First-principles data

With HSE06 hybrid DFT, we obtain for K3TiCl7 in Cm a computed electronic band gap of 3.18 eV.

Calculations on Y$_2$PtIn$_3$ in #25 with r2SCAN meta-GGA yield a reflectance trough wavelength of 720 nm and a dip reflectivity R$_{dip}$ of 54 %.

Calculations on Ti$_{20}$Al$_3$Si$_9$ in #6 with r2SCAN meta-GGA yield a D(E$_F$) of 0.53 per eV per atom.

With r²SCAN+rVV10, we obtain for Ca2YAgSe4 in P2/m a shortest Y–Se bond length of 2.86 Å, a shortest Ag–Se bond length of 2.90 Å and a shortest Ca–Se bond length of 2.90 Å.

Calculations on La12Ag5In in Immm with r2SCAN meta-GGA yield a total magnetic moment per atom of 0.07 μB/atom.

With r²SCAN+U, we obtain for HfTiMoO$_6$ in #102 an average net Bader charge per Hf atom of 2.74 e, an average net Bader charge per Ti atom of 2.43 e, an average net Bader charge per Mo atom of 2.41 e and an average net Bader charge per O atom of -1.26 e.

Calculations on PaAt$_4$ in #12 with r²SCAN+rVV10 yield a convex hull distance ΔE$_{hull}$ of 5 meV atom⁻¹, a volumetric mass density of 7.52 g/cm^3 and a DFT+SOC formation energy of -0.704 eV atom⁻¹.

With r2SCAN meta-GGA, we obtain for MgZr$_3$Pd$_{12}$ in #123 an electron occupation of the 4d subshell per zirconium atom of 2.8, a barycentre of the filled part of the Zr 4d band referenced to the Fermi energy of -3.15 eV, an electron occupation of the 4d subshell per palladium atom of 9.3 and a barycentre of the filled part of the Pd 4d band referenced to the Fermi energy of -2.99 eV.

With r²SCAN+rVV10, we obtain for alpha-TeI a computed electronic band gap of 0.94 eV. In the lab, it shows a band gap of 1.1 eV (300 K, thermal activation).

Calculations on YNiRh2 in R-3m with r2SCAN meta-GGA yield an average Bader volume of Y of 14.5 Å3, an average Bader volume of Ni of 13.2 Å3 and an average Bader volume of Rh of 18.4 Å3.

With HSE06 hybrid DFT, we obtain for Rb$_2$Sc$_2$NpTe$_6$ in #12 a computed smallest valence-to-conduction band separation at the same k-point of 1.56 eV.

Calculations on ScMn$_4$Ga$_8$ in #139 with r2SCAN meta-GGA yield an average net Bader charge per Sc atom of 1.52 e, an average net Bader charge per Mn atom of 0.13 e and an average net Bader charge per Ga atom of -0.25 e.

Calculations on AgHgSe in #12 with r²SCAN+rVV10 yield a computed electronic band gap of 0.75 eV.

Calculations on BaBiBS$_4$ in #12 with r²SCAN shifted to the HSE06 gap + SOC yield a static refractive index n(0) of 2.50, a high-frequency dielectric constant of 6.24, a real refractive index (589 nm) of 2.75, an optical birefringence (λ → ∞) of 0.450, a refractive-index anisotropy at 589 nm of 0.703 and a threshold energy for direct absorption of 1 per micrometer of 2.69 eV.

With r²SCAN+U+rVV10, we obtain for CsTlFeBr$_4$ in #11 a computed smallest valence-to-conduction band separation at the same k-point of 2.87 eV and a computed band gap including spin-orbit coupling of 2.82 eV.

Calculations on AgBiSn$_2$S$_4$ in #10 with r2SCAN meta-GGA yield a computed electronic band gap of 0.00 eV.